zinc-blende ZnS (space group F-43m), +1% uniaxial strain along [110]; WC; volume 19.7 Å³ per atom; vs measured: unstrained ZnS (F-43m): volume = 20.51 Å³/atom (diffraction)
rhombohedral ordered SrS0.5Se0.5 (space group R-3m); DFT-PBEsol (remark: without LO-TO splitting); highest zone-center phonon 208 cm⁻¹
GaP; GFN1-xTB (tight binding); volume 22.5 Å³ per atom; vs measured: volume = 20.24 Å³/atom (diffraction)
HfPdGe (space group P63mc); DFT-HSE06; calculated band gap 0.00 eV
tetragonal YAuCuSi2 (space group I-4m2); DFT-r2SCAN; lattice constant a 4.074 Å; lattice constant c 10.22 Å; density 7.945 g/cm³; mean distance to the nearest neighbour 2.533 Å
Hf2TaW2N5 (space group P3m1), on the lattice of Ti2TaW2N5; DFT-HSE06; density of states within about 0.2 eV of the Fermi level 0.194 states/eV per atom
cubic BeZn3Te4 (space group P-43m), biaxial ε∥ = -3%, (001) plane; TM; calculated smallest direct gap 1.764 eV
tetragonal CaAuGaAl2 (space group I4mm); DFT-r2SCAN; density 6.073 g/cm³; mean distance to the nearest neighbour 2.694 Å; lattice constant a 4.163 Å; lattice constant c 11.38 Å; mean distance from the Au site to its 5 nearest neighbours 2.578 Å
orthorhombic Ag3Zn2Al (space group Cmmm); DFT-HSE06 (remark: without LO-TO splitting); highest zone-center phonon 231 cm⁻¹
LaCuGe2Si (space group I4mm); DFT-PBEsol (remark: without LO-TO splitting); highest zone-center phonon 332 cm⁻¹
MgMoN2 (space group P63/mmc), +4.5% biaxial strain in the (10-10) plane, other dimensions held; DFT-r2SCAN; mean distance to the nearest neighbour 2.146 Å; shortest distance from Mg to its first shell of neighbours 2.205 Å; longest distance from Mg to its first shell of neighbours 2.258 Å
monoclinic Ag6Al (space group C2/m); DFT-HSE06; volume 17.3 Å³ per atom
orthorhombic Zn3Al (space group Cmmm); vdW-DF-cx; volume 15.0 Å³ per atom
cubic Ca4Co (space group Pm-3m); PBEsol+DMFT; largest lasting moment of a d shell in the paramagnet 0.442 μB; largest instantaneous moment of a d shell 1.236 μB; mass enhancement of the quasiparticles 1.340
tetragonal InAl2N3 (space group I-4m2), at 20 GPa; DFT-r2SCAN; lowest optical phonon at the zone centre (negative if imaginary) 156.5 cm⁻¹; mean lattice thermal conductivity at 300 K 122.7 W/(m K); lattice thermal conductivity across the c axis at 300 K 156.6 W/(m K); mean lattice thermal conductivity at 300 K with a single isotope of each element 123.8 W/(m K)
rhombohedral ordered VGe0.75Sn0.25 (space group R3m); PET-OMat-S (machine-learned potential) (remark: without LO-TO splitting); highest zone-center phonon 303 cm⁻¹